First-principles data

| Formula | Symmetry | Case | Functional | Remark | Result | observed |
|---|---|---|---|---|---|---|
| La2Rh2Au | P2/m | - | HISS | - | volume per atom 23.3 Å³/atom | - |
| VCa₂O₃ | C2/m, #12 | - | HSEsol | - | calculated band gap Eg 2.67 eV | - |
| C | Fd-3m | +1.2% uniaxial strain along [111] | r²SCAN | - | volume per atom 5.7 Å³/atom | unstrained C (Fd-3m): volume 5.67 Å³/atom (diffraction) |
| Nb₂SiSb₃ | P4̄m2, #115 | - | GGA-PBEsol | - | second-order elastic constant C33 252.1 GPa; second-order elastic constant C44 67.32 GPa; Drude plasma energy ħω_p averaged over directions 2.887 eV; unscreened plasma energy in the basal plane 3.099 eV; free-carrier plasma energy in the c direction 2.408 eV; (ρλ)_avg over directions 28.26 10⁻¹⁶ Ω m² | - |
| ScYP₂ | P4/mmm, #123 | - | GGA-PBEsol | - | volume per atom 20.1 Å³/atom | - |
| BaTiF6 | Fm-3m | - | vdW-DF-cx | - | heat of formation -3.77 eV/atom | - |
| Sn₆Si₃Ge | R3m, #160 | under 1.5 GPa pressure | r²SCAN | - | volumetric strain -2.500 % | - |
| rock-salt strontium selenide | - | - | mBEEF | - | volume per atom 31.4 Å³/atom | volume 30.23 Å³/atom (diffraction) |
| ScBiAs2Se4Te2 | Cm | - | rVV10 | - | harmonic mean of the directional hole effective masses 0.483 m_e; max. Γ phonon freq. (computed cell) 241.7 cm^-1; ΔE_mix vs. Cm ScAs₃Se₄Te₂ and Cm ScBi₃Se₄Te₂ -1.603 meV/atom | - |
| TiGeSi | C2/m, #12 | - | SCAN | doubtful: it includes the strain energy of another functional's geometry | heat of formation -0.32 eV/atom | - |
| Bi₂SrO₄ | C2/m, #12 | - | HSE06+D3(BJ) | - | calculated band gap Eg 3.72 eV | - |
| PtAg3Zn4 | P4/mmm | - | r²SCAN | doubtful | c 14.20 Å | - |
| Bi₃PdZr₂ | P4̄m2, #115 | - | GGA-PBEsol | without LO-TO splitting | highest phonon wavenumber at q = 0 (without LO–TO splitting) 170 cm^-1 | - |
| ZrSn2Se6 | R-3 | - | r2SCAN+D3(BJ) | - | calculated band gap Eg 0.33 eV | - |
| Pb₃S₂Se | C2/c, #15 | -1.6% equibiaxial strain in (001) | HISS+SOC | doubtful: the gap is so narrow that the bands may be crossed or inverted | calculated min. direct gap 0.324 eV | - |
| GaAl3As3Sb | Amm2 | - | MACE-MPA-0 (machine-learned potential) | - | bulk modulus B 66 GPa | - |
| Ga₄BaGe₃ | P4/mmm, #123 | - | GGA-PBEsol | - | lowest optical phonon frequency at Γ (imaginary shown as negative) 51.10 cm^-1; phonon-limited basal-plane resistivity at 300 K 12.39 micro-ohm cm; e-ph resistivity at 300 K (I ∥ c) 82.06 micro-ohm cm; electron-phonon interaction constant lambda 0.538; electronic mean free path at T = 300 K 8.404 nm | - |
| Ni₃RuY₂ | R3̄m, #166 | - | revTPSS | - | heat of formation -0.34 eV/atom | - |
| SrBaNa₂Sb₂ | P4̄m2, #115 | - | GGA-PBEsol | - | volume per atom 37.9 Å³/atom | - |
| Au₃RhV₄ | I4/mmm, #139 | cell parameters taken from Ta₄RhAu₃ | GGA-PBEsol | without LO-TO splitting | highest phonon wavenumber at q = 0 (without LO–TO splitting) 186 cm^-1 | - |
| copper(I) tetracyanoborate (CuBC₄N₄) | P4̄3m, #215 | (001) plane strained biaxially by -2.4%, remaining dimensions unchanged | r2SCAN+D4 | without LO-TO splitting | highest phonon wavenumber at q = 0 (without LO–TO splitting) 2361 cm^-1 | - |
| HgMg₃O₄ | Pmm2, #25 | - | PET-OMat-S (machine-learned potential) | without LO-TO splitting | highest phonon wavenumber at q = 0 (without LO–TO splitting) 582 cm^-1 | - |
| TlNaCdSnS4 | I-4 | - | SCAN | - | harmonic mean of the directional hole effective masses 1.969 m_e | - |
| LaSrAsS | R3m, #160 | - | r²SCAN | - | CBM effective mass 0.37 m_e | - |
| ReK₂RbO₄ | I4̄, #82 | - | r2SCAN+rVV10 | - | calculated min. direct gap 2.580 eV | - |
| TaV2Ga | P4/mmm | - | GGA-PBEsol | - | average DOS within approximately ±0.2 eV of the Fermi level 0.742 states/eV per atom; Fermi velocity averaged over the Fermi surface 2.629 10⁵ m/s; G_VRH 87.12 GPa; Young's modulus (Voigt–Reuss–Hill average) 225.9 GPa; second-order elastic constant C11 290.5 GPa; second-order elastic constant C12 152.6 GPa | - |
| Pd7Co | Fm-3m | - | LDA | - | net magnetization 0.52 μ_B/atom | - |
| YAlO3 | Pnma | +2.4% uniaxial strain along [100], other dimensions held | SevenNet-l3i5 (machine-learned potential) | - | E_strained − E_unstrained 5.286 meV/atom; stress along the uniaxial loading direction (positive for tension) 6.612 GPa | - |
| Al3P2As | I-4m2 | +3% biaxial strain in the (001) plane, other dimensions held | LDA | - | E_strained − E_unstrained 20.92 meV/atom; mean in-plane normal stress in the tension-positive convention 5.070 GPa | - |
| OsSrRb₂O₆ | Fm3̄m, #225 | - | SevenNet-l3i5+D3(BJ) (machine-learned potential) | - | lowest optical phonon frequency at Γ (imaginary shown as negative) 69.05 cm^-1 | - |
| strontium hexafluorogermanate (SrGeF₆) | Fm3̄m, #225 | - | r2SCAN+rVV10+SOC | - | volume per atom 18.4 Å³/atom | - |
| SnCdAg₂Se₂Te₂ | Fmm2, #42 | - | PBE0 | - | volume per atom 31.0 Å³/atom | - |